Calculated properties

CdZn3S4 (P3m1), -0.75% isotropic strain within the (10-10) plane by LDA → volume 20 Å³/atom
Pb2NbTiO6 (Pmm2) by PBE → volume 13 Å³/atom
FeSi-type RuSi (P213), +1.5% uniaxial strain along [001] by LDA → volume 13 Å³/atom
Mg5In2 (C2/m), +1% isotropic strain within the (100) plane by PBEsol → volume 23 Å³/atom
cubic GaP by r2SCAN+D3(BJ) → volume 20 Å³/atom; vs measured: volume 20.24 Å³/atom (diffraction)
PbBr2 (P42/mnm) by PET-MAD-S 1.6 (machine-learned potential) → volume 39 Å³/atom; vs measured: PbBr2 (Pnma): volume 30.34 Å³/atom (diffraction)
monoclinic HfO2, at 6 GPa by PBEsol → volume 11 Å³/atom; vs measured: HfO2 (P21/c) at ambient pressure: volume 11.53 Å³/atom (diffraction)
Hf3Mo2CrN6 (P3m1), +1% uniaxial strain parallel to [11-20] by PBEsol (remark: not the ground state) → volume 11 Å³/atom
PdSn (Pnma), -1% biaxial strain in the (100) plane by PET-OMat-S (machine-learned potential) → volume 20 Å³/atom; vs measured: unstrained PdSn (Pnma): volume 18.74 Å³/atom (diffraction)
ZnBi (Pbca), +3% biaxial strain in the (001) plane by PET-MAD-S 1.6 (machine-learned potential) → volume 28 Å³/atom; vs measured: unstrained ZnBi (P63mc): volume 33.44 Å³/atom (diffraction)
YAu2Tl (Fm-3m) by PBEsol → volume 21 Å³/atom
δ-WN by MACE-MPA-0 (machine-learned potential) → volume 10 Å³/atom; vs measured: volume 10.23 Å³/atom (diffraction)